We ran GGA-PBEsol on SrCaZrFeO6 (F-43m, No. 216) and found that its electronic DOS in a window of about ±0.2 eV centered on the Fermi energy is 0.348 states/eV per atom, its degree of spin polarisation around E_F is -100 % and its highest spin moment of any atom is 1.692 μB.

We ran PET-OMat-S (machine-learned potential) on a sheet of TaSe2 (+2% biaxial strain in its plane) and found that its lowest ω_opt(Γ) (< 0 if imaginary) is 129.3 cm-1.

When KRuMnAs2 (I-4m2, No. 119) is calculated with PET-OMat-S (machine-learned potential), the incompressibility is 40 GPa.

We ran GGA-PBEsol on Ga2BSb3 (P3m1, No. 156) and found that its stiffness matrix element C33 is 141.8 GPa, its stiffness matrix element C44 is 34.09 GPa, its Poisson's ratio ν_H in the Hill approximation is 0.253, its estimated Vickers hardness (empirical correlation) is 5.654 GPa, its polycrystalline P-wave velocity is 4.438 km/s and its polycrystalline transverse sound velocity is 2.553 km/s.

We ran MACE-MPA-0 (machine-learned potential) on BaTiNi2Sb2 (R3m, No. 160) (+2% strain applied along the [0001] axis) and found that its strain energy per atom is 2.205 meV/atom and its uniaxial stress σ (positive in tension) is 1.495 GPa.

When KLaSnRuO6 (F-43m, No. 216) is calculated with vdW-DF-cx, the electronic DOS in a window of about ±0.2 eV centered on the Fermi energy is 0.418 states/eV per atom, the degree of spin polarisation around E_F is -85.65 % and the highest spin moment of any atom is 1.262 μB.

When FeCoPt2 (Fm-3m, No. 225) is calculated with r²SCAN (remark: not the ground state), the total magnetic moment per atom is 1.51 μB/atom.

We ran DFT-LDA on Sn5Ge3 (Cm) (+2% uniaxial strain along [010]) and found that its electronic DOS in a window of about ±0.2 eV centered on the Fermi energy is 0.090 states/eV per atom.

We ran PBE+D2 on L12 Ni3Ge (in the unit cell of Ni3Mn) and found that its total magnetic moment per atom is 0.00 μB/atom.

When RuCoNiAl6 (P3m1) is calculated with GGA-PBEsol, the electronic DOS in a window of about ±0.2 eV centered on the Fermi energy is 0.513 states/eV per atom.

We ran LDA+U on LaGa3 (Pm-3m) and found that its frequency of the highest optical mode at Γ in the computed cell is 183.9 cm-1, its Poisson's ratio ν_H in the Hill approximation is 0.279, its polycrystalline P-wave velocity is 4.202 km/s, its polycrystalline transverse sound velocity is 2.325 km/s and its Debye temperature (elastic) is 281.2 K.

We ran rSCAN on BaSe (Fm-3m) (on the lattice of BaTe) and found that its incompressibility is 15 GPa. Measurements on unstrained BaSe (rock-salt, Fm-3m) find a bulk modulus of 36 GPa.

We ran GFN1-xTB (tight binding) on C (Fmmm, No. 69) (applied [010]–[001] shear of +4.5%) and found that its lowest ω_opt(Γ) (< 0 if imaginary) is 764.9 cm-1.

We ran MACE-MPA-0 (machine-learned potential) on In3Al2As4P (R3m, No. 160) and found that its stiffness matrix element C44 is 21.40 GPa.

We ran MS2 on a 2D sheet of GeNBr (in the unit cell of SnNBr) and found that its CBM depth below vacuum is 6.24 eV.

We ran GGA-PBEsol on beta-CuCl (+3% equibiaxial strain in (0001)) and found that its lattice strain perpendicular to the (0001) planes is -3.121 %.

We ran GGA-PBE on SrCaC2O6 (Pmc2_1, No. 26) (+0.75% equibiaxial strain in (001)) and found that its strain energy per atom is 0.345 meV/atom and its average in-plane stress (σ_xx + σ_yy)/2 (tensile > 0) is 0.762 GPa.

We ran r²SCAN on CrFe3V4O16 (C2, No. 5) and found that its highest spin moment of any atom is 4.110 μB.

When Pt2Ni2SiGe3 (Pm, No. 6) is calculated with PET-OMat-S (machine-learned potential), the G_Hill is 46.23 GPa and the aggregate Young's modulus Y (VRH) is 124.5 GPa.

We ran rev-vdW-DF2 on Pb4SOSeTe (Pm) (remark: doubtful) and found that its m_h* (harmonic average over directions) is 0.260 m_0.

When Cs2PbGeBr6 (Fm-3m) (on the lattice of Cs2PbGeCl6) is calculated with HSE, the calculated bandgap is 0.60 eV.

We ran MACE-MPA-0 (machine-learned potential) on InGa2AlS6 (R3, No. 146) (remark: without LO-TO splitting) and found that its maximum zone-center phonon frequency (no LO-TO splitting) is 333 cm-1.

We ran MACE-MPA-0 (machine-learned potential) on Li2MnV3O8 (R3m, No. 160) (P = 2 GPa, initial space group R3m) and found that its volume per atom is 10.9 Å^3/atom.

We ran GGA-PBE on LiMnAsO4 (I-4) (-0.8% uniaxial strain along [001]) and found that its average strain perpendicular to the loading direction is 0.345 %.

We ran PET-MAD-S 1.6 (machine-learned potential) on K2LiAs (P63/mmc) (remark: without LO-TO splitting) and found that its maximum zone-center phonon frequency (no LO-TO splitting) is 273 cm-1.

When a 2D sheet of Pt3CdSe4 is calculated with HSEsol, the calculated minimum direct energy gap is 1.095 eV.

We ran rev-vdW-DF2 on MoO3 (Cmcm, No. 63) and found that its volume per atom is 12.7 Å^3/atom. When MoO3 (Pnma) is measured, the volume is 12.69 Å³/atom (diffraction).

We ran GGA-PBE on Mo3Fe3Al2C2 (P-4m2, No. 115) (under 2 GPa pressure) and found that its total magnetic moment per atom is 0.50 μB/atom.

When Bi5SbSe2Te7 (P3m1, No. 156) (+0.5% equibiaxial strain in (0001)) is calculated with r²SCAN+D3(BJ), the strain energy per atom is 0.377 meV/atom and the average in-plane stress (σ_xx + σ_yy)/2 (tensile > 0) is 0.363 GPa.

We ran rigid-ion Morse (force field) on GeSn3O8 (Cmmm, No. 65) and found that its volume per atom is 11.3 Å^3/atom.

When η2-AlCu is calculated with r²SCAN, the volume per atom is 13.7 Å^3/atom. Experimentally, it has a volume of 14.03 Å³/atom (diffraction).

When a sheet of SnGeSeTe (-0.8% uniaxial strain in its plane, at right angles to a shortest lattice vector) is calculated with GGA-PBE (remark: doubtful), the CBM depth below vacuum is 3.15 eV.